Calculated properties

- Ag2 Cl6 Pu1 (space group C2/m): DFT-PBEsol volume 26.2 Å³ per atom
- Ge5 Nb1 Si1 Ti2 (space group C2): PET-OMAD-S (machine-learned potential) volume 15.3 Å³ per atom
- Ca2 O4 Sn1 (space group I4/mmm): DFT-PBEsol volume 13.7 Å³ per atom [experimental value: Ca2 O4 Sn1 (Pbam): volume 13.02 Å³/atom (diffraction)]
- C15 HfNi2 (space group Fd-3m): DFT-PBEsol volume 13.3 Å³ per atom [experimental value: volume 13.72 Å³/atom (diffraction)]
- C22F14 (space group P21/c), -2% biaxial strain in the (010) plane: r2SCAN+rVV10 volume 10.3 Å³ per atom [experimental value: unstrained C22F14 (P21/c): volume 11.07 Å³/atom (173 K, diffraction)]
- Al6 Ta1 W2 (space group C222): OFR2 volume 15.5 Å³ per atom
- Co6 Nb4 Ta3 (space group R-3m), -0.75% biaxial strain in the (0001) plane: DFT-PBEsol volume 13.7 Å³ per atom
- Co1 Ge1 Mn1 (space group P63/mmc): DFT-r2SCAN (remark: doubtful) volume 12.7 Å³ per atom
- Co1 Cu10 Ru1 (space group Cm), Imm2 order: PET-OMat-S (machine-learned potential) volume 12.0 Å³ per atom
- Ca7Sb3O2 (space group I4/mmm): DFT-HSE06 volume 24.4 Å³ per atom
- CuMnO2 (space group P-1), +1% uniaxial strain along [100]: PET-OMat-S (machine-learned potential) volume 12.2 Å³ per atom [experimental value: unstrained CuMnO2 (C2/m): volume 11.38 Å³/atom (diffraction)]
- As1 Ga2 P1 (space group Cm), +1% biaxial strain in the (010) plane: GFN1-xTB (tight binding) volume 23.5 Å³ per atom